| Crystal | Symmetry | System | measured | Theory | Remark | Result |
|---|---|---|---|---|---|---|
| hexagonal WSi2 | P6222 | +2% biaxial strain in the (11-20) plane, other dimensions held | - | LDA | doubtful: the gap is so narrow that the bands may be crossed or inverted | calculated lowest direct band-gap energy E_dir 0.594 eV |
| TlGaSeTe | Fmmm, no. 69 | -1.6% uniaxial strain along [100] | - | PBEsol | - | longest center-to-vertex distance in the Se coordination polyhedron 2.453 angstrom; average transverse strain 0.457 % |
| Li₂TiMoO₆ | R3, no. 146 | - | - | PBE | - | crystallographic density D_x 4.065 g/cm3; ⟨d_NN⟩ 1.870 angstrom; a-axis lattice constant 5.108 angstrom; cell parameter along the c axis 13.76 angstrom; average nearest-neighbor distance at the 6-coordinate Ti site 2.017 angstrom |
| ZrSi₃O₈ | C2, no. 5 | - | - | SevenNet-0 (machine-learned potential) | - | ΔE_f -2.9 eV/atom |
| Al4P2AsSb | Cm | +3% uniaxial strain along [010], other dimensions held | - | PET-OMAD-S (machine-learned potential) | - | strain energy 7.078 meV per atom; uniaxial stress σ (positive in tension) 3.277 GPa |
| AlBN₂ | P3m1, no. 156 | at 8 GPa | - | PBEsol+D3(BJ) | - | calculated lowest direct band-gap energy E_dir 5.249 eV |
| Zn5S4Se | R3m | - | - | PBE | - | calculated lowest direct band-gap energy E_dir 1.550 eV |
| Fe₉PtPd₂ | P4/mmm, no. 123 | - | - | MACE-MPA-0 (machine-learned potential) | - | compression modulus 148 GPa |
| Si6GeC5 | P31m | +1% biaxial strain in the (0001) plane | - | PET-OMat-S (machine-learned potential) | - | cell volume per atom 12 Å³/atom |
| cubic Rb₂KFeF₆ | - | on the lattice of Rb2KScF6 | - | PBEsol | - | largest local spin magnetic moment μ_spin 3.921 Bohr magnetons |
| H4NF | P63mc | - | - | PBE+D3 | - | modulus of rigidity (Hill average) 5.88 GPa; isotropic Young's modulus in the Voigt–Reuss–Hill (VRH) scheme 16.70 GPa; elastic stiffness constant C11 42.74 GPa; elastic stiffness constant C12 31.86 GPa; elastic stiffness constant C13 28.38 GPa |
| PbSrZr2O6 | Pmm2 | - | - | r²SCAN | - | ΔE_f -3.1 eV/atom |
| Mg₂SnSe₃ | P3̄m1, no. 164 | - | - | PBE | - | crystallographic density D_x 4.786 g/cm3; ⟨d_NN⟩ 2.819 angstrom; a-axis lattice constant 4.024 angstrom; cell parameter along the c axis 9.999 angstrom; average nearest-neighbor distance at the 6-coordinate Mg site 2.788 angstrom |
| MgSn2TeO6 | Fm-3m | on the lattice of MgPb2TeO6 | - | PBEsol | - | m_e* 0.48 m_e |
| stishovite (silicon dioxide) | P4₂/mnm, no. 136 | -1.5% uniaxial strain along [100] | unstrained SiO2 (P42/mnm): volume 7.75 Å³/atom (diffraction) | BKS (force field) | - | cell volume per atom 8 Å³/atom |
| SnSi₇ | P4̄3m, no. 215 | +1.5% uniaxial strain along [110] | - | HSE06@PBE | - | calculated band gap 0.6 eV |
| CeB₂C₂ | P4/mbm, no. 127 | - | a = 5.395, c = 3.865 Å (tetragonal, 300 K, neutron powder diffraction) | PBE | - | crystallographic density D_x 5.663 g/cm3; ⟨d_NN⟩ 1.777 angstrom; a-axis lattice constant 5.377 angstrom; cell parameter along the c axis 3.768 angstrom; average nearest-neighbor distance at the 16-coordinate Ce site 2.785 angstrom |
| AlGaCdS₄ | - | 2D slab | - | PBE | - | ⟨d_NN⟩ 2.392 angstrom; z_max − z_min of the atomic positions 9.571 angstrom; a-axis lattice constant 3.775 angstrom; average nearest-neighbor distance at the 3-coordinate Cd site 2.428 angstrom |
| Y4AgNiO8 | Cmmm | - | - | PBE+U | - | largest local spin magnetic moment μ_spin 1.580 Bohr magnetons |
| In₂GaAlP₄ | R3m, no. 160 | - | - | r²SCAN | - | calculated lowest direct band-gap energy E_dir 1.249 eV |
| MgBeSe₄ | P2₁/c, no. 14 | - | - | PET-OMAD-S (machine-learned potential) | - | lowest optical phonon frequency at Γ (imaginary shown as negative) 84.75 cm-1 |
| InB₂N₃ | C2/m, no. 12 | - | - | LDA | doubtful: it includes the strain energy of another functional's geometry | ΔE_f -0.6 eV/atom |
| In3Al2As5 | R3m | -1% biaxial strain in the (0001) plane | - | PET-OMAD-S+D3(BJ) (machine-learned potential) | - | cell volume per atom 25 Å³/atom |
| BiMnSe₃ | C2/m, no. 12 | - | - | rev-vdW-DF2 | - | ΔE_f -0.3 eV/atom |
| Nb₇Ni₆B₈ | P6/m, no. 175 | - | - | PBE | - | cell volume per atom 11 Å³/atom |
| rock-salt silicon carbide | - | - | SiC (3C, F-43m): Debye temperature 1200 K (quoted as acoustic-phonon Debye temperature, approximate); SiC (P63mc): Poisson's ratio 0.17 (ceramic, X-ray elastic constant from (2.0.15) plane, sintered, textured, X-ray diffraction under bending); SiC (phase not stated): longitudinal speed of sound 11.6 km/s, transverse speed of sound 7.5 km/s (ceramic, 298 K, hot-pressed) | GFN1-xTB (tight binding) | - | ν_H 0.169; aggregate compressional wave velocity V_P 11.90 km s⁻¹; S-wave velocity of the polycrystalline material 7.508 km s⁻¹; Debye temperature from elastic constants 1172 K |
| rock-salt mercuric telluride | - | - | HgTe (F-43m): formation enthalpy -33.89 kJ/mol | r²SCAN | doubtful: it includes the strain energy of another functional's geometry | ΔE_f 0.0 eV/atom |
| SrPbTi₂O₆ | P4/mmm, no. 123 | +0.75% biaxial strain in the (001) plane | - | r²SCAN | doubtful | orientationally averaged effective hole mass (harmonic average) 1.628 m_e |
| ScFe₃Mn₃Sn₆ | P6mm, no. 183 | - | - | SevenNet-0 (machine-learned potential) | - | lowest optical phonon frequency at Γ (imaginary shown as negative) 30.60 cm-1 |
| YZr₄Ni₅Sn₅ | R3m, no. 160 | - | - | PBE | - | a-axis lattice constant 4.370 angstrom; cell parameter along the c axis 54.01 angstrom |
| Mn₃Co₃Pt₂ | P4mm, no. 99 | -1% biaxial strain in the (001) plane | - | r²SCAN | not the ground state | cell volume per atom 13 Å³/atom |
| RuMoN₂ | P6̄m2, no. 187 | - | - | PBE | - | cell volume per atom 10 Å³/atom |